First-principles data

When BN (hexagonal (layered), P63/mmc) is measured, the smallest direct gap is 6.42 eV (film, 300 K, photocurrent excitation spectroscopy). When boron nitride [Fmm2, No. 42] (+0.75% biaxial strain in the (010) plane) is calculated with GFN1-xTB (tight binding), the calculated smallest direct gap is 3.797 eV.
We ran PBE+D3 on Li8SiGeO8 [Amm2] (+1% uniaxial strain along [010], other dimensions held) and found that its calculated smallest direct gap is 4.364 eV.
In the lab, GaP0.5As0.5 (alloy, F-43m) shows a smallest direct gap of 2.04 eV (polycrystal, 1e+17 carriers per cm³, 300 K, electroreflectance). When CuAu-ordered Ga2PAs [P-4m2] is calculated with HSE06@PBE, the calculated smallest direct gap is 1.585 eV.
We ran GW (G0W0 from PBE) on delafossite CuInO2 [R-3m] and found that its calculated smallest direct gap is 1.908 eV.
We ran HSE06@PBE on an ultrathin sheet of germanium selenide and found that its calculated smallest direct gap is 1.253 eV.
When B8N7Sb [Fmm2, No. 42] is calculated with PBE0@PBE, the calculated smallest direct gap is 2.867 eV.
When an ultrathin sheet of ordered WS1.5Se0.5 is calculated with HSE, the calculated smallest direct gap is 2.227 eV.
When Na3Sb (hexagonal, P63/mmc) is measured, the band gap is 1.1 eV (n-type photocathode). We ran HSE on hexagonal sodium antimonide [P63/mmc, No. 194] (-0.75% biaxial strain in the (0001) plane) and found that its calculated smallest direct gap is 1.077 eV.
When rubidium hexafluorosilicate [Fm-3m, No. 225] (+1% uniaxial strain along [111], other dimensions held) is calculated with HSE06@PBE, the calculated smallest direct gap is 9.518 eV.
As measured, ZnTe (F-43m) has a band gap of 2.26 eV (cubic, 300 K). We ran GW (G0W0 from PBE) on ZnTe [F-43m] and found that its calculated smallest direct gap is 2.285 eV.
We ran LDA+SOC on a sheet of Bi2Se3 (+2% biaxial strain in its plane) and found that its calculated smallest direct gap is 0.789 eV.
We ran HSE06@PBE on tetragonal thallium indium ditelluride and found that its calculated smallest direct gap is 1.143 eV.